Computed values

Formula & Symmetry & Case & Theory & Remark & Result & observed \\
\hline
Hg2SeTe & R3m & neutral mercury monovacancy (next to 3 Se and 1 Te), 28-atom host supercell & DFT-PBEsol & - & average outward displacement of the defect's nearest neighbors -0.166 Å; maximum displacement of a host atom from its unrelaxed position 0.313 Å & - \\
α-quartz SiO2 & P3121 & (0001) surface, 9.2 Å film & SevenNet-l3i5 (machine-learned potential) & - & E_surf 2.2 J/m² & SiO2 (quartz, P3121): mean surface energy = 0.78 J/m² (powder) \\
MnNb2 & P-3m1 & (0001) surface, t_film = 14.2 Å & DFT-PBE & doubtful & electron work function 3.5 eV & - \\
GaSbP6 & R3m & substitutional lead on the gallium site, 1 in every 4, with +2% equibiaxial strain parallel to (0001) in the ordered crystal's frame & DFT-PBEsol & - & unit-cell edge length a 7.413 Å; lattice parameter c 9.904 Å; average nearest-neighbor distance at the 6-coordinate dopant site 2.930 Å; relative change in mean atomic volume 3.167 % & - \\
SnSi2Ge3 & Imm2 & (010) surface, 18.2 Å film, hydrogen-capped & DFT-PBE & doubtful: it includes the strain energy of another functional's geometry & surface formation energy with respect to the bulk and H2 molecules 0.243 J/m² & - \\
GaN & - & (10-10) surface, t_film = 11.0 Å & DFT (LDA) & - & electron affinity 4.2 eV & electron affinity = 4.06 eV ((10-10) face, scanning tunnelling spectroscopy in vacuum) \\
Sn2Ge3Si3 & P3m1 & - & DFT-PBEsol & - & unit-cell edge length a 4.097 Å; lattice parameter c 13.46 Å & - \\
Cu2AgNi & I-4m2 & (100) surface, t_film = 5.5 Å & DFT-PBEsol & - & electron work function 4.8 eV & - \\